First-principles data

ScAuCo4 in F-43m
functional: GGA-PBEsol
remark: without LO-TO splitting
maximum zone-center phonon frequency (no LO-TO splitting): 328 cm^-1

AgLaSb2 in P4/nmm, #129
functional: PET-MAD-S 1.6 (machine-learned potential)
lowest ω_opt(Γ) (< 0 if imaginary): 43.20 cm^-1

VCr2 in C2/m
functional: SevenNet-0 (machine-learned potential)
remark: doubtful: it relaxed to a cell whose proportions differ from the given one's by over 8%
mean atomic volume: 12.2 Å^3/atom

Li2KCsTe2 in P4mm, #99
functional: r2SCAN+D3(BJ)
Γ-point frequency of the computational cell's topmost phonon branch: 337.8 cm^-1

Pd3Nb3Ti3ZrHf2 in Cmm2, #35
functional: PET-OMat-S (machine-learned potential)
mean atomic volume: 17.9 Å^3/atom

CrNb3C4 in Pm-3m, #221, +1% biaxial strain parallel to (001)
functional: GGA-PBEsol
remark: without LO-TO splitting
maximum zone-center phonon frequency (no LO-TO splitting): 636 cm^-1

AlMoTi2 in P4/mmm, #123
functional: r²SCAN
electron-phonon resistivity at 300 K: 27.4 μΩ cm

Pb3BeS4 in C2/m, #12
functional: PET-OMat-S (machine-learned potential)
lowest ω_opt(Γ) (< 0 if imaginary): 30.92 cm^-1

ordered GeS0.5Te0.5 in I-42d, #122
functional: r²SCAN
average DOS within approximately ±0.2 eV of the Fermi level: 0.370 states/eV per atom

WFePb2O6 in Fm-3m, #225, cell parameters taken from Ba2FeWO6
functional: PET-OMat-S (machine-learned potential)
remark: without LO-TO splitting
maximum zone-center phonon frequency (no LO-TO splitting): 760 cm^-1

Cu3Au-type MgPt3
functional: r²SCAN
ΔEf: -0.62 eV/atom
observed: formation enthalpy = -178 kJ/mol, or -0.461 eV per atom (at 298 K, by solution calorimetry)

Cs2SrPb2Se4 in C2/m
functional: r²SCAN
mh* (harmonic average over directions): 1.058 m_0

AuAg2Li3At6 in P31m, #157
functional: DD-RSH-CAM
theoretical Eg^dir: 2.617 eV

COS (carbon oxysulfide) in R3m, #160
functional: LDA
lowest ω_opt(Γ) (< 0 if imaginary): 115.7 cm^-1

Ni3W in P63/mmc, #194
functional: HISS
average DOS within approximately ±0.2 eV of the Fermi level: 0.462 states/eV per atom

In2GaAlSb3P in Cm
functional: r²SCAN
average distance d_avg from Sb to the 4 nearest atoms: 2.726 Å

CaRbSbBr6 in P312, #149
functional: GGA-PBEsol
remark: without LO-TO splitting
maximum zone-center phonon frequency (no LO-TO splitting): 214 cm^-1

Au2Cu2TiS4 in I-42m
functional: GGA-PBEsol
CBM effective mass: 0.45 m_0

TeCl3 in Cm, #8, at p = 2 GPa
functional: r2SCAN+D3(BJ)
remark: without LO-TO splitting
maximum zone-center phonon frequency (no LO-TO splitting): 325 cm^-1

Al2In2AsSb3 in R3m, #160
functional: GGA-PBEsol
single-crystal elastic constant C44: 22.46 GPa
νH: 0.286
HV (empirical estimate): 3.829 GPa
polycrystalline longitudinal sound velocity: 4.120 km s⁻¹
vt (polycrystal): 2.256 km s⁻¹
θD from elastic constants: 240.6 K

Al4GaInSb6 in P3m1, #156
functional: r²SCAN
CBM effective mass: 0.09 m_0

TiAgNaRb2Se4 in C222, #21
functional: HISS
theoretical bandgap energy: 2.65 eV

ordered Sn0.125Ge0.125Si0.75 in Pmm2, #25
functional: PET-OMAD-S (machine-learned potential)
remark: without LO-TO splitting
maximum zone-center phonon frequency (no LO-TO splitting): 474 cm^-1

Zr5Si in R32
functional: GGA-PBEsol
lowest ω_opt(Γ) (< 0 if imaginary): 80.02 cm^-1